AlGa6InN8 [No. 8] (+1.5% [100] uniaxial strain) was studied in DFT (PBEsol), where its calculated band gap equals 1.39 eV.

trirutile nickel tantalate was studied in DFT (PBE) (remark: doubtful), where its calculated band gap equals 1.04 eV.

Within HSE06@PBE, CdZnSiO4 [Imma] is found to have a calculated band gap of 2.76 eV.

In experiments on Mo2S3Se (alloy, P63/mmc), the optical gap is 1.79 eV (1 layer, photoluminescence). Within GW (G0W0 from LDA), Mo2S3Se [No. 156] (+3% [1-100] uniaxial strain) (remark: doubtful) is found to have a calculated band gap of 1.08 eV.

Al5As6Ga2InSb2 [No. 6] was studied in HSEsol, where its calculated band gap equals 1.37 eV.

Experimentally, SiC (P63mc) has a band gap of 3.26 eV (4H, below 5 K). 4H-carborundum was studied in HSE06@PBE, where its calculated band gap equals 3.19 eV.

magnesium zirconium trioxide (MgZrO3) [No. 38] was studied in r2SCAN meta-GGA, where its calculated band gap equals 2.60 eV.

Within RPBE, Ge5Si7 [Cm] is found to have a calculated band gap of 0.41 eV.

Within TPSS, HfO4W [No. 4] (under biaxial strain of +3% in the (001) plane) is found to have a calculated band gap of 0.00 eV.

Experimentally, BaSrTi2O6 (alloy, Pm-3m) has a band gap of 3.46 eV (film, optical absorption edge). BST 50/50 (BaSrTi2O6) [No. 123] (pressure: 12 GPa) was studied in AM05, where its calculated band gap equals 1.89 eV.

Experiment gives Ge2Sb2Te5 (P-3m1) an optical gap of 0.5 eV (hexagonal). trigonal GST-225 was studied in DFT-LDA (remark: doubtful: the gap is so narrow that the bands may be crossed or inverted), where its calculated band gap equals 0.03 eV.

As measured, CdTiO3 (Pnma) has a band gap of 2.8 eV (powder, diffuse reflectance). Within PBE0, cadmium titanium oxide (CdTiO3) [No. 62] is found to have a calculated band gap of 4.40 eV.

Within mBJ, Ge5HfN8 [R-3m] is found to have a calculated band gap of 2.11 eV.

Within GLLB-SC, CdMgSSe [No. 160] (-2.4% [0001] uniaxial strain) is found to have a calculated band gap of 3.09 eV.

IrO4Rh [No. 31] (+2.25% [100] uniaxial strain) was studied in DFT (PBEsol), where its calculated band gap equals 0.00 eV.

Li2PbSi [P63/mmc] (on the lattice of Mg2PbSi) was studied in DFT (PBE), where its calculated band gap equals 0.00 eV.

Within r2SCANh, GeS5Se3Sn3 [No. 6] is found to have a calculated band gap of 1.23 eV.

Within HSE06@PBE, LuAlHfO5 [Amm2] (at 6 GPa) is found to have a calculated band gap of 5.71 eV.

In experiments on unstrained HfO2 (amorphous), the band gap is 5.7 eV (electron energy loss spectroscopy). orthorhombic-I HfO2 [Pbca] (+1.6% biaxial strain in the (001) plane) was studied in HSE06@PBE, where its calculated band gap equals 5.84 eV.

When ZnGeN2 (Pna21) is measured, the band gap is 3.2 eV (powder, diffuse reflectance at room temperature). zinc germanium dinitride (ZnGeN2) [No. 166] was studied in revPBE+D3(BJ), where its calculated band gap equals 0.74 eV.

MoTe4W [No. 187] was studied in HSEsol, where its calculated band gap equals 1.11 eV.

Ge3N4 [I-43d] (+2.4% uniaxial strain along [110], other dimensions held) was studied in HSE06@PBE, where its calculated band gap equals 2.94 eV.

FeCo7 [P4/mmm] (-1.5% uniaxial strain along [100]) was studied in r2SCAN meta-GGA, where its calculated band gap equals 0.00 eV.

S3SeSnZr [No. 156] was studied in GW (G0W0 from PBE), where its calculated band gap equals 1.23 eV.

Within r2SCAN meta-GGA, Co5Fe4Ni [No. 123] is found to have a calculated band gap of 0.00 eV.

Within DFT-LDA, CsCuN2V [No. 115] (at the lattice parameters of RbCuVN2) is found to have a calculated band gap of 0.00 eV.

Within DFT-LDA, Hf3S4Se2 [No. 164] (P-3m1 ordering, 33% unlike pairs) is found to have a calculated band gap of 0.36 eV.

AlB3As4 [Imm2] was studied in HSE06+D3(BJ)-ATM, where its calculated band gap equals 0.86 eV.

C3Ge3PbSi5 [No. 156] was studied in rSCAN, where its calculated band gap equals 0.00 eV.

CdNSbSn [No. 156] was studied in HSEsol, where its calculated band gap equals 0.00 eV.

Ge2SbScSe5 [No. 156] was studied in HSE06 hybrid DFT, where its calculated band gap equals 0.95 eV.

Within HSE06 hybrid DFT, ZnSiN2 [P3m1] (-1% uniaxial strain along [0001]) is found to have a calculated band gap of 1.86 eV.